A neutral Ba-site vacancy (V_Ba) (site 2 of 2) in Ba₃Hf₂SnO₉ [P3̄m1] (30-atom simulation cell, with respect to the elemental phases) was studied in PET-OMat-S (machine-learned potential), where its energy of formation equals 8.31 eV.

Bi at the Se position (Bi_Se) in SnSSe [P3̄m1] (1 out of 8) was studied in PBE+D3, where its computed E_gap (HOMO-LUMO) equals 0.000 eV.

Within vdW-DF-C09, InGaNSb [R3m] (remark: doubtful) is found to have a mean Fermi speed of 4.579 10⁵ m/s.

The (112̄0) face of ordered Cd₀.₅Zn₀.₅O [R3m] (6.9 Å thick film) was studied in PBEsol+D3, where its conduction band minimum below the vacuum level equals 4.54 eV.

Within DFT-LDA, ordered Hf₀.₇₅Zr₀.₂₅Se₂ [P3̄m1] is found to have a HfSe₂–ZrSe₂ mixing energy (P3̄m1 endmembers as reference) of -0.010 meV per atom.

Within DFT (PBEsol), In at the Sn position (In_Sn) in ilmenite-type MgSnO₃ [R3̄] (1 out of 8) is found to have a substitution energy E_sub of 2.61 eV.

Within DFT (PBE), O at the N position (O_N) (next to 3 Hf and 3 Zr) in Hf₂Zr₂N₃ [R3m] (ε_biaxial = -0.8%, strain plane (0001) in the ordered-cell basis, doping level 1/12) is found to have a lattice parameter a of 3.195 Å, a lattice parameter c of 32.13 Å, a mean distance between the dopant and its 6 nearest neighbours of 2.349 Å and a relative change in mean atomic volume of 0.052 %.

Within DFT (PBEsol), the (100) surface of KLaC2O6 [Pmn21] (7.7 Å film) is found to have a computed band-gap energy of 3.43 eV.

Experimentally, MoO3 (orthorhombic layered, Pnma) has a band gap of 3.0 eV. MoO3 [P6/mmm] was studied in r2SCAN meta-GGA, where its computed band-gap energy equals 0.22 eV.

Ag₂CuSn [Pmn2₁] was studied in PET-OMat-S (machine-learned potential), where its lowest zone-center optical phonon frequency (negative if imaginary) equals 54.20 cm^-1.

Within HSE06@PBE, a neutral O vacancy (site 2 of 5) in CdZn4O5 [Cm] (30-atom cell) is found to have a computed largest spacing between adjacent energy levels near the Fermi level of 1.792 eV and a computed E_gap (HOMO-LUMO) of 1.792 eV.

The (001) face of MnP-type CoP (5.5 Å thick film) was studied in DFT (PBEsol), where its ⟨dNN⟩ equals 2.179 Å, its slab thickness d between the centres of the outermost atoms equals 4.519 Å and its minimum atomic pair distance r_min equals 2.163 Å.

Within MACE-MPA-0 (machine-learned potential), Nb₅SiC₆ [P31m] (remark: doubtful: the cell and its end members may not have kept one structure) is found to have a SiC–NbC mixing energy (P63mc endmembers as reference) of 179.2 meV per atom.

PtPdSn₈ [C222] was studied in PET-OMat-S (machine-learned potential) (remark: without LO-TO splitting), where its highest phonon wavenumber at q = 0 (without LO–TO splitting) equals 152 cm^-1.

Within DFT (PBEsol), InGa2Al2As5 [R3m] is found to have an E_form of -0.32 eV per atom.

As measured, TiC (Fm-3m) has a mean surface energy of 1.19 J/m² (polycrystal). Within r2SCAN meta-GGA, the (001) surface of rock-salt TiC [Fm-3m] (4.3 Å film) is found to have a surface energy per unit area of 1.91 J/m2.

When HfTiO4 (orthorhombic, Pbcn) is measured, the optical gap is 3.42 eV (film, annealed, indirect allowed transition, XPS Hf:Ti 0.38:0.62, optical absorption). Within DFT (PBEsol), the (100) surface of HfTiO4 [Pmn21] (3.9 Å film) is found to have a computed band-gap energy of 4.21 eV.

A neutral Nb-site vacancy (V_Nb) (next to 3 C and 1 N) in Nb₂CN [P3m1] (cell size N_atoms = 36) was studied in DFT (PBEsol), where its mean density of states in a window of roughly ±0.4 eV centred on EF equals 0.560 states/eV per atom.

Within SevenNet-0 (machine-learned potential), a neutral Al-on-Sc antisite (Al_Sc) in ScInAl₂O₆ [R3] (40-atom simulation cell, with respect to the elemental phases) is found to have an energy of formation of 1.70 eV.

The (112̄0) face of LiCaGaAs₂ [P3m1] (8.3 Å thick film) was studied in DFT-LDA, where its valence band maximum below the vacuum level equals 4.30 eV.

Within DFT (PBEsol), the (110) surface of FeCo2Pt [Pmmm] (8.4 Å film) is found to have a mean density of states in a window of roughly ±0.2 eV centred on EF of 0.983 states/eV per atom, a spin polarization near the Fermi level of -57.10 % and a highest spin moment of any atom of 2.820 μ_B.

A 2D sheet of ScCl₃ [R3̄] (3-layer slab) was studied in r2SCAN+D3(BJ), where its valence band maximum below the vacuum level equals 8.47 eV.

The (110) surface of CsCl-type LiPd [Pm-3m] (8.3 Å film) was studied in DFT (PBEsol), where its ⟨dNN⟩ equals 2.529 Å, its slab thickness d between the centres of the outermost atoms equals 6.818 Å and its minimum atomic pair distance r_min equals 2.496 Å.

As measured, GaSe (phase not stated) has an ionisation energy of 5.4 eV. Within DFT-LDA, a 2D sheet of beta-GaSe [P6₃/mmc] (2-layer slab) is found to have a valence band maximum below the vacuum level of 5.65 eV.